Simulation summary

Calculations on PbTiO2Te (P4mm) with DFT (PBEsol) yield a computed electronic band gap of 0.33 eV.
Calculations on In2GaAlP4 (Cm) (-1% biaxial strain in the (001) plane) with DFT (r2SCAN) yield a V/N of 22.6 Å³ per atom.
Calculations on GaIn2As3 (I-4m2, no. 119) (under biaxial strain of -1.2% in the (001) plane) with PBE+D4 yield an E_strained − E_unstrained of 1.970 meV per atom and an average in-plane stress (tensile positive) of -1.006 GPa.
With DFT (PBEsol), we obtain for HgMnSeTe (P3m1) a total magnetic moment per atom of 1.25 μB per atom.
With PET-OMat-S (machine-learned potential), we obtain for CuCo2AuSn2 (P-3m1) a single-crystal elastic constant C44 of 10.65 GPa, a Poisson's ratio (Voigt–Reuss–Hill average) of 0.411, a vL (polycrystal) of 3.862 km s⁻¹, an aggregate shear-wave velocity VS of 1.502 km s⁻¹ and an elastic Debye temperature θD of 203.6 K.
With DFT (PBE), we obtain for InLiTe2 (I4/mcm, no. 140) a lowest Γ-point phonon frequency excluding acoustic modes (imaginary reported as negative) of -130.7 cm⁻¹.
With SevenNet-0 (machine-learned potential), we obtain for delafossite CuRhO2 (R-3m) (+3% biaxial strain in the (0001) plane) a V/N of 12.6 Å³ per atom. In experiments on unstrained CuRhO2 (R-3m), the volume is 11.71 Å³/atom (diffraction).
Calculations on a sheet of GeYSbTe4 with DFT (PBE) (remark: doubtful) yield an electron affinity χ of 5.24 eV.